Computed values

Formula; Symmetry; Case; Method; Calculated VBM–CBM gap [eV]; measured
TlInS2-III; -; +1% (11-20) biaxial strain; B3LYP; 1.23; unstrained TlInS2 (layered, C2/c): band gap = 2.28 eV (fundamental absorption edge)
cubic perovskite PbHfO3; -; starting symmetry: Pmmm; LDA; 2.37; PbHfO3 (perovskite, Pbam): band gap = 3.4 eV (optical measurement)
cesium gold lithium chloride CsAuLiCl3; Ama2, #40; -; PBE; 2.55; -
sodium beryllium arsenide NaBeAs; P6_3/mmc, #194; P63/mmc starting geometry; HSE06@PBE; 2.04; -
barium scandium niobium oxide Ba2ScNbO6; Pmm2, #25; +1.2% (010) biaxial strain; PBEsol; 1.32; -
D019 Ti3Ga; -; +0.75% uniaxial strain parallel to [11-20]; WC; 0.00; -
Al2GaP2As; P3m1, #156; -3% (10-10) biaxial strain; PBE0@PBE; 2.19; -
lithium lanthanum bismuth oxide LiLaBi2O7; I-4m2, #119; -; PW91; 0.00; -